Computed values

Formula & Symmetry & Case & Method & Cell volume per atom [Å^3/atom] & experiment \\
\hline
monoclinic thallium tin selenide Tl$_2$SnSe$_4$ & P2$_1$/c & - & r2SCAN & 33.9 & - \\
tetragonal zirconium titanium oxide Zr$_3$TiO$_8$ & I$\bar{4}$2m & - & r²SCAN+rVV10 & 11.0 & - \\
ScCoC2 & P4/nmm & - & r2SCAN & 10.0 & - \\
TbFe2B2 & I4/mmm, tetragonal & no spin & r2SCAN & 12.2 & - \\
tetragonal aluminum silicide Al$_8$Si & I4/mmm & - & r2SCAN & 15.6 & - \\
monoclinic La$_5$NO$_2$S$_4$ & C2/m & - & r2SCAN & 22.2 & - \\
orthorhombic CaMoO$_3$ & - & - & r²SCAN+U & 12.0 & volume 11.84 Å³/atom (diffraction) \\
AcPtAl & P213 & - & r2SCAN & 25.6 & - \\
tetragonal nickel gallium antimonide Ni$_5$Ga$_2$Sb & I4/mmm & - & r2SCAN & 12.3 & - \\
MnNb3Se6 & P6322 & - & r²SCAN+rVV10 & 20.6 & - \\
Ba4CeTiO8 & Cmmm & - & r2SCAN & 17.0 & - \\
orthorhombic Ge$_2$O$_6$Si & Ibam & - & r2SCAN & 15.0 & - \\